Calculated properties

Compound; Space group; Case; Functional; Remark; Result; lab value
Sr3Hf2SnO9; P4/mmm, tetragonal; under 2.5 GPa pressure; r2SCAN; -; change in volume -1.373 %; -
MnFeC2O6; R-3, rhombohedral; biaxial ε∥ = +3%, (0001) plane; PBE; -; "largest spin moment on one atom 4.240 μB; energy relative to the unstrained cell 11.98 meV/atom; mean in-plane stress, positive in tension 5.852 GPa"; -
GaP; P-6m2; -; LDA; -; volume 16.9 Å³ per atom; GaP (F-43m): volume 20.24 Å³/atom (diffraction)
ordered W0.75Mo0.25Se0.5Te1.5; Pm, monoclinic; -; PBE+D3(BJ); -; "lattice constant a 6.251 Å; lattice constant b 3.413 Å; lattice constant c 13.35 Å; density 9.162 g/cm³; mean distance to the nearest neighbour 2.650 Å; β of the conventional cell 90.07 °"; -
rubidium tetrabromopalladate; P4/mmm, tetragonal; -; PBE; -; electron effective mass 0.80 electron masses; -
ilmenite TiFeO3; R-3; +3% biaxial strain in the (0001) plane, other dimensions held; PET-OMat-S (machine-learned potential); -; "energy relative to the unstrained cell 24.28 meV/atom; mean in-plane stress, positive in tension 11.15 GPa"; -
Si2CGe; P-4m2, tetragonal; -; PBE+D3(BJ); -; volume 14.9 Å³ per atom; -
Ca2PbF6; P-3m1; -; HSE06; -; calculated smallest direct gap 6.405 eV; -
ordered Hf0.5Zr0.5N; P4/mmm, tetragonal; biaxial ε∥ = +1.6%, (001) plane; PW91; -; volume 12.2 Å³ per atom; -
ordered W0.75Mo0.25C; Imm2, orthorhombic; -1.5% uniaxial deformation along [100]; PBEsol; -; calculated band gap 0.00 eV; -
YSc4N5; I4/mmm; -; PET-OMat-S (machine-learned potential); -; volume 12.2 Å³ per atom; -
BiNbTe4; P-6m2, hexagonal; -; PBEsol; doubtful: it includes the strain energy of another functional's geometry; formation energy -0.16 eV per atom; -